Computed values

| Compound | Symmetry | Case | observed | Theory | Remark | Result |
|---|---|---|---|---|---|---|
| Na2LiWO3Br3 | R3 | - | - | HSE06 hybrid DFT | - | formation energy -1.73 eV per atom |
| HfSe2 | P63/mmc | - | HfSe2 (P-3m1): density 7.46 g/cm³ | r2SCAN+D3(BJ) | - | density 7.407 g/cm³; mean distance to the nearest neighbour 2.682 Å; lattice constant a 3.648 Å; lattice constant c 13.09 Å; shortest distance from Hf to another atom 2.682 Å |
| RhZrAs | P4/nmm | - | - | HISS | - | volume 19.6 Å³ per atom |
| Rh3Li2NaO6 | R-3 | - | - | GGA-PBEsol | - | calculated band gap 1.32 eV |
| In6SnTe10 | R-3m | on the lattice of SnSb6Te10 | - | SG4 | - | density of states within about 0.4 eV of the Fermi level 0.421 states/eV per atom |
| NaCuSe | P63/mmc | - | - | DFT-LDA | - | shear modulus (Hill average) 25.35 GPa; Young's modulus (Hill average) 64.78 GPa; elastic constant C11 142.6 GPa; elastic constant C12 68.35 GPa; elastic constant C13 20.49 GPa; elastic constant C33 40.43 GPa |
| CrCs2ClBr5 | I4mm | +2.4% biaxial strain in the (001) plane | - | HSE06 hybrid DFT | - | calculated band gap 0.00 eV |
| Ta16Cu2Au2AlGa3 | I422 | at 3 GPa | - | GGA-PBEsol | - | volume 16.5 Å³ per atom |
| LiNbO3-type TiMgO3 | - | +2.25% uniaxial strain along [1-100] | - | r2SCAN+rVV10 | doubtful | electron effective mass 1.89 electron masses |
| BiGa2SbO8 | Immm | on the lattice of In2BiSbO8 | - | r2SCAN meta-GGA | - | shear modulus (Hill average) 53.08 GPa; Young's modulus (Hill average) 130.8 GPa; Poisson's ratio (Hill average) 0.232; longitudinal speed of sound in a polycrystal 4.862 km/s; transverse speed of sound in a polycrystal 2.872 km/s; elastic Debye temperature 404.3 K |
| Rb4NaInLi2Te4 | I-42m | - | - | WC | - | formation energy -0.95 eV per atom |
| Ga2AgAu2Ni3 | Amm2 | - | - | r2SCAN meta-GGA | - | density 12.00 g/cm³; mean distance to the nearest neighbour 2.602 Å; lattice constant a 4.231 Å; lattice constant b 5.609 Å; lattice constant c 9.533 Å; mean distance from the Ga site to its 12 nearest neighbours 2.700 Å |
| MnIrPt6 | I4/mmm | - | - | r2SCAN meta-GGA | - | magnetic moment 0.00 μB per atom |
| AlScO3 | R-3 | - | AlScO3 (perovskite, Pnma): longitudinal speed of sound 10.08 km/s (isotropic aggregate), transverse speed of sound 5.72 km/s (isotropic aggregate value) | GGA-PBEsol | - | elastic constant C13 66.60 GPa; elastic constant C33 213.3 GPa; elastic constant C44 88.68 GPa; Poisson's ratio (Hill average) 0.245; longitudinal speed of sound in a polycrystal 8.568 km/s; transverse speed of sound in a polycrystal 4.982 km/s |
| ZnBaC2O6 | R-3m | - | - | GGA-PBEsol | - | formation energy -1.90 eV per atom |
| Cs2HfCl4Br2 | C2/m | - | - | r2SCAN0 | - | calculated band gap 6.05 eV |
| C52H32N6 | P-1 | at 1 GPa | C52H32N6 (P-1) at ambient pressure: volume 10.63 Å³/atom (295 K, diffraction) | DFT-LDA | doubtful: the cell isn't fully relaxed | volume 9.0 Å³ per atom |
| Fe4Au2Pd | Cmmm | - | - | GGA-PBEsol | - | density of states within about 0.2 eV of the Fermi level 0.868 states/eV per atom; spin polarisation near the Fermi level -62.87 %; largest spin moment on one atom 2.675 μB |
| CrV2MoN4 | P3m1 | P3m1 order with 9% unlike pairs | - | SevenNet-l3i5 (machine-learned potential) | - | volume 9.1 Å³ per atom |
| ordered Cd0.75Hg0.25S | Pm-3m | - | - | SevenNet-0 (machine-learned potential) | - | volume 21.1 Å³ per atom |
| L12 PdCu3 | Pm-3m | - | PdCu3 (Fm-3m): Debye temperature 323 K (calorimetric, disordered) | HSE06 hybrid DFT | - | longitudinal speed of sound in a polycrystal 4.503 km/s; transverse speed of sound in a polycrystal 2.072 km/s; elastic Debye temperature 297.1 K |
| Mg6PbO8 | Fm-3m | - | - | GGA-PBEsol | - | calculated smallest direct gap 2.288 eV |
| HfZr2Pd4As4 | Pm | - | - | PET-MAD-S 1.6 (machine-learned potential) | - | shear modulus (Hill average) 47.29 GPa; Young's modulus (Hill average) 125.9 GPa; Poisson's ratio (Hill average) 0.331; longitudinal speed of sound in a polycrystal 4.559 km/s; transverse speed of sound in a polycrystal 2.290 km/s; elastic Debye temperature 290.8 K |
| Cu2Lu2S5 | P42/m | on the lattice of La2Cu2S5 | - | PBEsol+DMFT | - | largest lasting moment of a d shell in the paramagnet 0.034 μB; largest instantaneous moment of a d shell 0.465 μB; mass enhancement of the quasiparticles 1.017 |